Computed values

At the HSE06 level, defect chalcopyrite manganese gallium sulfide shows a calculated band gap of 3.50 eV. In the lab, it shows a band gap of 3.47 eV (single crystal, in the basal plane, spectroscopic ellipsometry).
According to r2SCAN, MnFeB6 (P-6m2) (remark: the magnetic order is undecided) has a largest atomic moment of 1.61 μB, a magnetisation of 0.29 T and a size of the spin polarisation at Fermi level of 51 %.